{"compound": "trigonal BaSn2Te3", "space_group": "P-3m1, trigonal", "system": "ordered P3m1 structure with 17% unlike-atom pairs", "method": "HSE06 hybrid DFT", "atomic volume [Å3/atom]": 36}
{"compound": "hexagonal RbAlAsH", "space_group": "P63mc, hexagonal", "method": "DFT-LDA", "atomic volume [Å3/atom]": 22}
{"compound": "tetragonal CaFe2C2", "space_group": "I4/mmm, tetragonal", "method": "r²SCAN-L", "atomic volume [Å3/atom]": 12}
{"compound": "naphthalene (C10H8)", "method": "DFT-LDA", "atomic volume [Å3/atom]": 9, "observed": "volume 10.22 Å³/atom (173 K, diffraction)"}
{"compound": "trigonal Hg3Be5S7Se", "space_group": "P3m1, trigonal", "system": "(10-10)-plane biaxial strain: +2.4%", "method": "PET-MAD-S 1.6+D3(BJ) (machine-learned potential)", "atomic volume [Å3/atom]": 19}
{"compound": "trigonal Zr2MoSn2Se10", "space_group": "P3m1, trigonal", "method": "rev-vdW-DF2", "atomic volume [Å3/atom]": 25}
{"compound": "Ta3W2Si3", "space_group": "Imm2", "method": "PET-OMat-S (machine-learned potential)", "atomic volume [Å3/atom]": 16}
{"compound": "monoclinic ordered WSe1.25Te0.75", "space_group": "Cm, monoclinic", "system": "+2.4% [010] uniaxial strain", "method": "r²SCAN+D3(BJ)", "atomic volume [Å3/atom]": 23}